Simulation summary

With DFT (r2SCAN), we obtain for monoclinic BaAg2SnS2Se2 [C2, No. 5] a mean atomic volume of 27.0 Å3/atom. With vdW-DF-C09, we obtain for monoclinic La2PbI2 [C2/m, No. 12] a mean atomic volume of 38.9 Å3/atom. Calculations on HT-TiPtGe [Pnma] with MACE-MPA-0 (machine-learned potential) yield a mean atomic volume of 15.8 Å3/atom. Experimentally, ZnMoO4 (P-1) has a volume of 14.27 Å³/atom (diffraction). With MACE-MPA-0 (machine-learned potential), we obtain for monoclinic ZnMoO4 [C2/c, No. 15] a mean atomic volume of 12.2 Å3/atom. With DFT-PBEsol, we obtain for Bi2SbTe [R-3m] a mean atomic volume of 31.8 Å3/atom. Calculations on orthorhombic CrCoNiPt [Pmmm, No. 47] with DFT (r2SCAN) (remark: doubtful) yield a mean atomic volume of 12.4 Å3/atom. With DFT-PBEsol, we obtain for monoclinic W3SiGe5 [C2, No. 5] a mean atomic volume of 14.7 Å3/atom. With DFT (r2SCAN), we obtain for ScPd6Sb [P4/mmm] a mean atomic volume of 16.0 Å3/atom. With r2SCAN+rVV10, we obtain for cubic NbCr [Pm-3m, No. 221] a mean atomic volume of 14.6 Å3/atom. In the lab, Au3In (Pmmn) shows a volume of 17.98 Å³/atom (diffraction). With PET-OMat-S (machine-learned potential), we obtain for Au3In [Pmmn] a mean atomic volume of 18.9 Å3/atom. With DFT (r2SCAN), we obtain for Ti5NbRu6 [Immm] a mean atomic volume of 14.6 Å3/atom. Calculations on tetragonal MgZr4Zn [P4/mmm, No. 123] with SevenNet-l3i5 (machine-learned potential) yield a mean atomic volume of 21.8 Å3/atom. With DFT-PBEsol, we obtain for BaCaAs2 [P-62m] a mean atomic volume of 30.4 Å3/atom. Calculations on monoclinic Ca4MgNbO6 [C2/m, No. 12] with DFT-PBEsol yield a mean atomic volume of 12.2 Å3/atom. With rev-vdW-DF2, we obtain for monoclinic InGa5Se5S [Cm, No. 8] a mean atomic volume of 25.2 Å3/atom. With MS-B86bl, we obtain for orthorhombic NbPtGe [Pnma, No. 62] a mean atomic volume of 15.8 Å3/atom.